Task: estimate the PET-OMat-S (machine-learned potential) result for Ti5Ru (space group P4/mmm, tetragonal).
Answer: volume 16.4 A^3/atom

Task: estimate the HSE result for half-Heusler TiIrAs (space group F-43m, cubic) (P = 2 GPa).
Answer: volume 16.7 A^3/atom

Task: estimate the r²SCAN result for SrNiCuSi (space group P63mc).
Answer: volume 18.9 A^3/atom

Task: estimate the rVV10 result for TiMoSSe3 (space group P3m1, trigonal).
Answer: volume 21.3 A^3/atom

Q: What does r²SCAN give for In2GaAlSb4 (space group R3m)?
A: The volume is 32.1 A^3/atom.

Q: What does PET-OMat-S (machine-learned potential) give for AcTlSe2 (space group R-3m, rhombohedral)?
A: The volume is 35.0 A^3/atom.

Q: What does GGA-PBEsol give for LuC3O6H3 (space group R3m)?
A: The volume is 9.0 A^3/atom.

Task: estimate the LDA result for Sc2WB6 (space group P6/mmm, hexagonal).
Answer: volume 8.9 A^3/atom

Q: What does vdW-DF-C09 give for Ti2TaMo3 (space group Cmmm, orthorhombic)?
A: The volume is 15.8 A^3/atom.

Task: estimate the SevenNet-0 (machine-learned potential) result for MgCuO2 (space group Cmme) (-1.5% uniaxial strain along [010]).
Answer: volume 9.7 A^3/atom

Task: estimate the rSCAN result for B2 RuAl (space group Pm-3m).
Answer: volume 13.3 A^3/atom
As measured, RuAl (Pm-3m) has a volume of 13.39 Å³/atom (diffraction).

Task: estimate the PET-OMat-S (machine-learned potential) result for GaAlN2 (space group R3m) (-1% biaxial strain in the (10-10) plane).
Answer: volume 11.0 A^3/atom

Task: estimate the GGA-PBEsol result for CaMgAu2Al (space group I-4m2, tetragonal).
Answer: volume 20.8 A^3/atom

Task: estimate the r²SCAN result for YMnCo4 (space group F-43m, cubic).
Answer: volume 14.0 A^3/atom

Task: estimate the PET-OMAD-S (machine-learned potential) result for CsCl-type IrGa (space group Pm-3m).
Answer: volume 13.8 A^3/atom
In the lab, it shows a volume of 13.55 Å³/atom (diffraction).

Task: estimate the PET-MAD-S 1.6 (machine-learned potential) result for Ba2Zn4Al2SiGe (space group Amm2, orthorhombic) (-2.25% uniaxial deformation along [001]).
Answer: volume 21.4 A^3/atom